Calculated properties

Ca4Al6O13 (I-43m)
functional: PBEsol
volume: 14.7 Å3/atom
experiment: volume 15.12 Å³/atom (diffraction)

Ge2 Re3 Sn1 (P6/mmm), in the unit cell of Mn3SnGe2
functional: PBEsol+SOC
density of states within about 0.2 eV of the Fermi energy: 0.767 states/eV per atom

Al1 C1 Zr3 (Pm-3m)
functional: r2SCAN
formation energy per atom: -0.64 eV atom⁻¹

Ti3AlC (Pm-3m)
functional: TPSS
density of states within about 0.2 eV of the Fermi energy: 0.582 states/eV per atom

Nb3MoRu2 (Cmmm), +1.5% biaxial strain in the (001) plane, other dimensions held
functional: HSE06
density of states within about 0.2 eV of the Fermi energy: 0.411 states/eV per atom
elastic strain energy: 12.85 meV per atom
average in-plane stress (σ_xx + σ_yy)/2 (tensile > 0): 8.492 GPa

ZrZnAl2 (P4/mmm)
functional: HSE06
lowest ω_opt(Γ) (< 0 if imaginary): 141.6 1/cm

Hg1 S1 Sn1 (P3m1)
functional: PBEsol
C44: 15.89 GPa
Poisson's ratio (Voigt–Reuss–Hill average): 0.316
aggregate compressional wave velocity V_P: 2.254 km/s
isotropic aggregate V_S: 1.168 km/s
elastic Debye temperature θ_D: 133.7 K

Cs2 F6 Li1 Rh1 (P-3m1)
functional: PBEsol
formation energy per atom: -2.41 eV atom⁻¹

ordered Zn1.5Hg0.5WO4 (P1), uniaxial strain ∥ [001]: -2.4%
functional: PET-MAD-S 1.6 (machine-learned potential)
elastic strain energy: 1.310 meV per atom
σ_uniaxial (tensile > 0): -1.257 GPa

Pb3GeSi6 (R3m)
functional: PET-OMat-S (machine-learned potential)
C44: 24.38 GPa
Poisson's ratio (Voigt–Reuss–Hill average): 0.277
aggregate compressional wave velocity V_P: 3.976 km/s
isotropic aggregate V_S: 2.208 km/s
elastic Debye temperature θ_D: 245.2 K

Ga2 H2 Sr1 (P-3m1)
functional: optB88-vdW
calculated E_g: 0.00 eV

Ag1 Y3 Zn2 (P-3m1)
functional: r2SCAN
electron-phonon resistivity at 300 K: 44.8 μΩ·cm

Hf1 N1 Ta2 (P4/nmm), under 6 GPa
functional: HSE06
calculated E_g: 0.00 eV

VPd3 (Pm-3m), +2.25% uniaxial strain along [111], other dimensions held
functional: MEAM (force field)
remark: not the ground state
lowest ω_opt(Γ) (< 0 if imaginary): 132.2 1/cm

Se3 Si1 Tl2 (P-1), -2.4% (001) biaxial strain, out-of-plane dimension fixed
functional: HSE06
calculated E_g: 2.23 eV
experiment: unstrained Se3 Si1 Tl2 (phase not stated): band gap 2.1 eV

Al2 N3 Sc1 (Imm2)
functional: r2SCAN+rVV10
calculated smallest valence-to-conduction band gap at the same k-point: 2.970 eV

F6 Hg1 K1 Li1 (P312)
functional: PET-MAD-S 1.6 (machine-learned potential)
bulk elastic modulus: 30 GPa

N1 Ni3 (P-6m2), in the unit cell of Mn3N
functional: PBEsol
net magnetization: 0.13 μ_B/atom

orthorhombic SrZrO3 (Pnma), under biaxial strain of +1% in the (001) plane
functional: evGW0@r2SCAN
calculated smallest valence-to-conduction band gap at the same k-point: 5.641 eV

ordered Mg0.25Hg0.75S (P-4m2)
functional: PBEsol
formation energy per atom: -0.48 eV atom⁻¹

palmierite-type Ba3Nb2O8 (R-3m), -1% biaxial strain in the (10-10) plane
functional: r2SCAN
unit cell dimension c: 21.15 Å
density ρ: 5.367 g/cc
mean nearest-neighbour (NN) spacing: 2.022 Å
longest Ba–neighbour distance in the first coordination sphere: 2.773 Å
relative change in the (10-10) interplanar spacing: 1.124 %
experiment: unstrained Ba3Nb2O8 (R-3m): a = 6.048, c = 21.289 Å (diffraction)

Au1 In1 Sn1 (I4/mmm)
functional: LDA
volume: 22.1 Å3/atom

Ga3AlSbP3 (Pm)
functional: HISS
electron effective mass: 0.30 m_0

Au4 Mo1 (R-3m)
functional: MACE-MPA-0 (machine-learned potential)
remark: without LO-TO splitting
highest phonon wavenumber at q = 0 (without LO–TO splitting): 163 1/cm

Co5Pd (P-3m1), at 10 GPa
functional: LAK
net magnetization: 1.61 μ_B/atom

Ac3 Lu1 O4 Se2 (Cm)
functional: PBEsol
shear modulus (VRH average): 45.49 GPa
VRH Young's modulus: 117.2 GPa
Γ-point frequency of the computational cell's topmost phonon branch: 458.9 1/cm
enthalpy of mixing ΔH_mix from the P-3m1 end members Ac2O2Se and Lu2O2Se: 59.89 meV per atom
Poisson's ratio (Voigt–Reuss–Hill average): 0.288
aggregate compressional wave velocity V_P: 4.216 km/s

ordered Mg0.5Cd0.5Se0.25S0.75 (P1)
functional: PBEsol
hole effective mass (harmonic mean over directions): 0.551 m_0
shear modulus (VRH average): 16.48 GPa
VRH Young's modulus: 44.42 GPa
Γ-point frequency of the computational cell's topmost phonon branch: 352.6 1/cm
enthalpy of mixing ΔH_mix from the Pc end members MgCdSe2 and MgCdS2: 12.87 meV per atom
Poisson's ratio (Voigt–Reuss–Hill average): 0.348

Cs1 Ga1 S2 (R-3m)
functional: r2SCAN
formation energy per atom: -0.93 eV atom⁻¹

Al4 As4 Ga1 In1 P2 (Cm), under biaxial strain of +1% in the (100) plane
functional: PBEsol
remark: without LO-TO splitting
highest phonon wavenumber at q = 0 (without LO–TO splitting): 419 1/cm

Al5 N1 P4 (I-4)
functional: PBEsol
isotropic aggregate V_S: 4.561 km/s
elastic Debye temperature θ_D: 578.6 K

Be1 S4 Zn3 (I-42m)
functional: SG4
lowest ω_opt(Γ) (< 0 if imaginary): 94.83 1/cm
mean high-frequency relative permittivity: 5.901
polarization-averaged long-wavelength refractive index: 2.429
optical anisotropy Δn (n_e − n_o): -0.009

Ag1 As2 Ga3 Te2 (P-4m2)
functional: r2SCAN
remark: doubtful: the gap is so narrow that the bands may be inverted
hole effective mass (harmonic mean over directions): 0.087 m_0